First-principles data

crystal, symmetry, system, lab value, method, remark, result
GaAlNSb, "Pmm2, orthorhombic", -, -, DFT-PBE, -, bulk modulus B_0 73 GPa
ReMoS4, P-6m2, -, -, rev-vdW-DF2, -, mean atomic volume 18 Å^3/atom
CuGa5Se8, "F-43m, cubic", -, -, SevenNet-l3i5 (machine-learned potential), -, formation energy from the elements -0.4 eV atom⁻¹
GaAlNP, "Pmm2, orthorhombic", -, -, rev-vdW-DF2, -, mean atomic volume 15 Å^3/atom
NbZrTi2Si4, Pm, -, -, DFT-r2SCAN, doubtful: it includes the strain energy of another functional's geometry, formation energy from the elements -0.8 eV atom⁻¹
CuNiGaF6, "P321, trigonal", -, -, PBE+U, -, magnetic moment per atom 0.2 Bohr magnetons per atom
Hg2Mn3O8, "C2/m, monoclinic", -, -, DFT-r2SCAN, -, largest single-site spin moment (m_max) 2.868 μ_B
zirconium(III) nitride, "Fm-3m, cubic", at the lattice parameters of TiN, "unstrained ZrN (cubic rocksalt, Fm-3m): shear modulus 157 GPa; unstrained ZrN (fcc, Fm-3m): Young's modulus 510 GPa", DFT-PBEsol, -, mean density of states in a window of roughly ±0.2 eV centred on E_F 0.255 states/eV per atom; average Fermi velocity 12.35 10⁵ m/s; arithmetic mean of the Voigt and Reuss shear moduli 257.5 GPa; isotropic Young's modulus in the Voigt–Reuss–Hill (VRH) scheme 685.1 GPa; single-crystal elastic constant C11 1521 GPa; single-crystal elastic constant C12 249.6 GPa
MnFeNi6, P4/mmm, -1.2% biaxial strain in the (001) plane, -, DFT-PBEsol, -, mean density of states in a window of roughly ±0.2 eV centred on E_F 0.764 states/eV per atom; spin polarization near the Fermi level -32.21 %; largest single-site spin moment (m_max) 3.175 μ_B; elastic strain energy 2.841 meV atom⁻¹; mean biaxial stress (tension positive) -3.624 GPa
half-Heusler LiAlGe, -, -, -, DFT (LDA), -, bulk modulus B_0 63 GPa
RbFeSe2O8, "P321, trigonal", -, -, DFT-r2SCAN, -, magnetic moment per atom 0.4 Bohr magnetons per atom
InAl2P3, "P3m1, trigonal", -, -, HSE06@PBE, -, calculated E_g 2.0 eV
NbNBr, -, two-dimensional (2D) nanosheet, -, DFT-PBEsol, -, mean density of states in a window of roughly ±0.2 eV centred on E_F 1.313 states/eV per atom
AlB2N2P, "P3m1, trigonal", -, -, GW (G0W0 from PBE), -, calculated minimum direct energy gap 2.442 eV
rhombohedral Bi, R-3m, -, -, DFT (LDA), -, highest Gamma-point phonon wavenumber of the calculated cell 97.97 1/cm
ordered InTe0.125S0.125Se0.75, "R3m, rhombohedral", "biaxial ε_∥ = -1%, (0001) plane", -, PBEsol+D3(BJ), -, calculated E_g 0.5 eV
barium boride, "Pm-3m, cubic", "biaxial ε_∥ = -1.5%, (111) plane", -, PET-OMat-S (machine-learned potential), -, lowest ω_opt(Γ) (< 0 if imaginary) 176.0 1/cm
YAlO3, Imma, -, "YAlO3 (Pnma): longitudinal speed of sound 8.127 km/s (isotropic value from measured K); YAlO3 (perovskite structure, Pnma): transverse speed of sound 4.57 km/s (polycrystal)", MACE-MPA-0 (machine-learned potential), -, arithmetic mean of the Voigt and Reuss shear moduli 82.04 GPa; isotropic Young's modulus in the Voigt–Reuss–Hill (VRH) scheme 213.5 GPa; ΔE (vs. Pm-3m phase) -93.79 meV atom⁻¹; Poisson's ratio (Voigt–Reuss–Hill average) 0.301; polycrystalline longitudinal elastic wave velocity v_l 7.429 km/s; transverse acoustic velocity v_T in polycrystalline form 3.963 km/s
Ba2ZrTiO6, Fm-3m, +1.5% biaxial strain in the (001) plane, "unstrained Ba2ZrTiO6 (alloy, Pm-3m): band gap 3.3 eV (diffuse reflectance)", B3LYP, -, calculated E_g 4.1 eV
Fe3CoNi2, "C2/m, monoclinic", -, -, DFT-PBE, -, mean atomic volume 11 Å^3/atom
TiSiO4, Cmcm, -, -, DFT-PBEsol, -, lowest ω_opt(Γ) (< 0 if imaginary) -69.37 1/cm; mean electronic dielectric constant ε_∞ 4.663; direction-averaged n(0) 2.159
In10P8SbAs, Pm, -, -, PET-MAD-S 1.6+D3(BJ) (machine-learned potential), without LO-TO splitting, ω_max(Γ) 337 1/cm
Mo2Re2ZnAl, "Cm, monoclinic", "biaxial ε_∥ = +1.2%, (100) plane", -, DFT-PBEsol, -, mean density of states in a window of roughly ±0.2 eV centred on E_F 0.576 states/eV per atom; elastic strain energy 4.186 meV atom⁻¹; mean biaxial stress (tension positive) 3.864 GPa
zinc silicon nitride, "P3m1, trigonal", "biaxial ε_∥ = -0.75%, (0001) plane", -, DFT-PBEsol, -, calculated E_g 0.8 eV
Sb4TeSe, P-3m1, -, -, SevenNet-0 (machine-learned potential), -, arithmetic mean of the Voigt and Reuss shear moduli 11.81 GPa; isotropic Young's modulus in the Voigt–Reuss–Hill (VRH) scheme 31.88 GPa; single-crystal elastic constant C11 63.56 GPa; single-crystal elastic constant C12 27.30 GPa; single-crystal elastic constant C13 27.04 GPa; single-crystal elastic constant C33 38.16 GPa
Mg3S2Se, "P-3m1, trigonal", "biaxial ε_∥ = +2%, (11-20) plane", -, DFT (LDA), -, elastic strain energy 7.079 meV atom⁻¹; mean biaxial stress (tension positive) 3.141 GPa
Mn2ReCSn, "P4/mmm, tetragonal", -, -, SCAN, -, mean density of states in a window of roughly ±0.2 eV centred on E_F 0.560 states/eV per atom; spin polarization near the Fermi level -70.52 %; largest single-site spin moment (m_max) 2.820 μ_B
C3Si2, "R3m, rhombohedral", "biaxial ε_∥ = -1%, (11-20) plane", -, DFT (LDA), -, mean atomic volume 9 Å^3/atom
In4NPSb2, R3m, -, -, PET-OMat-S (machine-learned potential), -, bulk modulus B_0 45 GPa
ordered Ge0.125Si0.875, "R3m, rhombohedral", +3% strain applied along the [0001] axis, -, DFT-PBEsol, -, calculated E_g 0.3 eV
AgNiSn2, "P-3m1, trigonal", -, -, DFT-PBEsol, -, formation energy from the elements -0.1 eV atom⁻¹
YLuO3, "P3m1, trigonal", -, -, AM05, -, mean atomic volume 13 Å^3/atom